In experiments on PbS0.5Se0.5 (alloy, Fm-3m), the band gap is 0.33 eV (300 K). DFT-LDA predicts that ordered PbS0.5Se0.5 (R-3m) has a computed bandgap of 0.2 eV.